triclinic AgRaF6 (P-1); PBE0; band gap by PBE0: 2.96 eV
tetragonal CdNaRbTe2 (I-4m2), element: Rb; a learned potential, harmonic, on a structure that the potential relaxed and DFT didn't; lowest optical phonon at Γ (negative if imaginary) by a learned potential: 49 cm⁻¹; highest phonon at Γ without the LO shift by a learned potential: 218 cm⁻¹; lowest phonon among the waves that double the cell (negative if imaginary) by a learned potential: 17 cm⁻¹; most imaginary phonon (negative, or 0 if there is none) by a learned potential: 0 cm⁻¹; top of the phonon spectrum by a learned potential: 225 cm⁻¹; mean phonon frequency by a learned potential: 102 cm⁻¹
orthorhombic InAgNa2F7 (Imma); r2SCAN meta-GGA; largest atomic moment: 0.48 μB; magnetisation: 0.00 T; lead of parallel spins over the best other order: -82 meV per magnetic atom
hexagonal Al3Sc4FeO12 (P-6m2); r2SCAN+U; volume: 10.6 Å³ per atom
rhombohedral MnNaKS6 (R3); r2SCAN meta-GGA; density: 2.66 g/cm³; energy above competing phases: 64 meV/atom; cohesive energy: 3.27 eV/atom
rhombohedral SiP (R-3m); HSE06 hybrid DFT; calculated band gap: 1.10 eV; vs experimental value: SiP (Cmc21): band gap 1.71 eV
monoclinic CsH2AsO4 (P21); r2SCAN meta-GGA; magnetic moment: 0.00 μB per atom
tetragonal Pt2HfMgSb2 (I-42d); r2SCAN meta-GGA; density: 10.91 g/cm³; cohesive energy: 5.05 eV/atom; states at Fermi level: 0.002 per eV per atom
tetragonal Al2ZnS4 (P-42c); r2SCAN meta-GGA; magnetic moment: 0.00 μB per atom
hexagonal NiLi2N (P6/mmm); r2SCAN meta-GGA; largest atomic moment: 0.53 μB; magnetisation: 0.00 T; size of the spin polarisation at Fermi level: 0.0 %; lead of parallel spins over the best other order: -33.8 meV per magnetic atom
hexagonal InPdCe (P-62m); DFT (PBE); magnetic moment: 0.06 μB per atom
RbGaSi3As4 (Cm); r2SCAN meta-GGA; formation energy: -0.31 eV per atom
orthorhombic Hg2Pb3S5 (Cmcm); r2SCAN meta-GGA; volume: 26.9 Å³ per atom
cubic MoKCs2F6 (Fm-3m); r2SCAN+U (remark: the magnetic order is undecided); magnetic moment: 0.30 μB per atom
cubic SnNiCs2Cl6 (Fm-3m); r2SCAN+rVV10; formation energy: -1.68 eV per atom
rhombohedral LuKS2 (R-3m); r2SCAN+rVV10; magnetic moment: 0.00 μB per atom